Simulation summary

## Be2CdSe3 (Cc)
r2SCAN meta-GGA results
calculated band gap: 2.89 eV

## YZr3Al8 (P3m1)
PET-OMat-S (machine-learned potential) results
volume: 18.4 Å³ per atom

## ordered GaTe0.25S0.75 (P3m1)
optB88-vdW results
energy of formation: -0.63 eV per atom

## CsBaBr3 (Pnma)
HSE06 hybrid DFT results
volume: 42.6 Å³ per atom

## ordered MnS0.75Te0.25 (Cm), same cell size and shape as Cd4S3Te
HSE06 hybrid DFT results
net moment: 2.50 μB per atom

## V3TaN (Pm-3m)
SevenNet-0 (machine-learned potential) results
volume: 12.3 Å³ per atom

## ordered InP0.75Sb0.25 (I-42m)
r2SCAN meta-GGA results
lattice constant a: 6.070 Å
lattice constant c: 12.10 Å
density: 5.018 g/cm³
mean distance to the nearest neighbour: 2.594 Å

## MgCd2Zn2S5 (Imm2), biaxially strained by +1% in the (001) plane, cell otherwise fixed
PET-OMat-S (machine-learned potential) results
energy relative to the unstrained cell: 1.778 meV/atom
mean in-plane stress, positive in tension: 1.210 GPa

## Ba5SrZrO8 (Immm)
r2SCAN+D3(BJ) results
mean electronic relative permittivity: 3.642
long-wavelength refractive index (mean over directions): 1.909

## AlSe (aluminum monoselenide) (P6_3/mmc)
PET-OMAD-S (machine-learned potential) results
remark: doubtful: it includes the strain energy of another functional's geometry
energy relative to the R3m structure: 233.8 meV/atom

## LiGeP (R3m)
BEEF-vdW results
energy of formation: -0.19 eV per atom

## IrCuAl2 (Cmme)
HISS results
calculated band gap: 0.00 eV

## LaHg3Al (I4mm), (001) plane strained biaxially by +1%
HSE06 hybrid DFT results
calculated band gap: 0.00 eV

## VRuCoSi3 (R3m)
SevenNet-l3i5 (machine-learned potential) results
lowest optical phonon at the zone centre (negative if imaginary): 79.57 cm⁻¹

## MgCd2ZnS4 (P-42m)
DFT-LDA results
hole mass (harmonic mean over directions): 0.352 m_e

## HfCu4Zn (F-43m)
vdW-DF2 results
energy of formation: -0.10 eV per atom

## ordered Ga0.875Al0.125N (P3m1)
DFT-LDA results
calculated band gap: 2.06 eV

## Hf3Zr2S6Se4 (P3m1), at a pressure of 1 GPa
MGGAC results
calculated band gap: 0.80 eV

## AgInSTe (I2_12_12_1)
PET-MAD-S 1.6 (machine-learned potential) results
energy of formation: -0.46 eV per atom

## LaAlBr6 (Fm-3m)
r2SCAN meta-GGA results
volume: 39.7 Å³ per atom

## Zn4SnTe5 (I4/mmm)
r2SCAN meta-GGA results
density of states within about 0.2 eV of the Fermi level: 0.249 states/eV per atom

## Al5P2AsSb2 (I-4m2)
GAM results
mean electron mass: 0.27 electron masses

## CdPb3Ga4O10 (P1)
r2SCAN meta-GGA results
remark: without LO-TO splitting
top optical phonon: 739 cm⁻¹

## Ti3Ru (Cmcm)
r2SCAN meta-GGA results
density of states within about 0.2 eV of the Fermi level: 0.879 states/eV per atom
energy relative to the Immm structure: 44.88 meV/atom

## GeSeS (P2/m)
rVV10 results
energy of formation: -0.18 eV per atom

## H4PbNCl3 (R3)
PET-MAD-S 1.6 (machine-learned potential) results
bulk modulus: 26 GPa

## Hf2GaPb3 (P-4m2), at a pressure of 3 GPa
HSE06 hybrid DFT results
remark: without LO-TO splitting
top optical phonon: 157 cm⁻¹

## Rb2Au2HfS4 (C222)
DFT (PBEsol) results
mean electron mass: 0.28 electron masses

## D019 Fe3Sn, uniaxially strained by +0.5% along [1-100]
PET-OMat-S (machine-learned potential) results
volume: 13.9 Å³ per atom
expt.: unstrained Fe3Sn (P63/mmc): volume = 13.98 Å³/atom (diffraction)

## ordered W0.8Mo0.2N (P-6m2)
r2SCAN meta-GGA results
energy of formation: -0.21 eV per atom

## Co3NiSi2 (P-4m2)
HSE06 hybrid DFT results
calculated band gap: 0.00 eV

## HgCdSTe (P3m1)
r2SCAN50 results
calculated smallest direct gap: 2.540 eV